According to DFT-PBEsol, rhombohedral GaScO3 (space group R3, No. 146) has a G_Hill of 79.70 GPa, a VRH Young's modulus of 205.7 GPa, an elastic stiffness constant C11 of 339.9 GPa, an elastic stiffness constant C12 of 137.0 GPa and an elastic stiffness constant C13 of 81.96 GPa. According to GFN1-xTB (tight binding), 3C-SiC has a G_Hill of 137.3 GPa, a VRH Young's modulus of 336.7 GPa, an elastic stiffness constant C11 of 330.1 GPa, an elastic stiffness constant C12 of 141.9 GPa and an elastic stiffness constant C44 of 176.9 GPa. As measured, it has a shear modulus of 192 GPa (zinc blende (3C, beta), quoted earlier experiment), a Young's modulus of 450 GPa (polycrystal, CVD, average of commercial grades), a C11 of 390 GPa (cubic), a C12 of 142 GPa (β, single crystal, 298 K) and a C44 of 256 GPa (cubic). According to TPSS, zinc-blende AlP (space group F-43m) has a G_Hill of 48.28 GPa, a VRH Young's modulus of 122.0 GPa, an elastic stiffness constant C11 of 129.2 GPa, an elastic stiffness constant C12 of 64.13 GPa and an elastic stiffness constant C44 of 62.92 GPa. At the PET-OMat-S (machine-learned potential) level, CaScBiTe2Se2 (space group P2/m) shows a G_Hill of 22.17 GPa, a VRH Young's modulus of 54.98 GPa, a ν_VRH of 0.240, a longitudinal wave velocity of the polycrystalline aggregate of 3.445 km/s, a transverse elastic wave velocity in the polycrystal of 2.014 km/s and a Debye temperature from elastic constants of 212.4 K.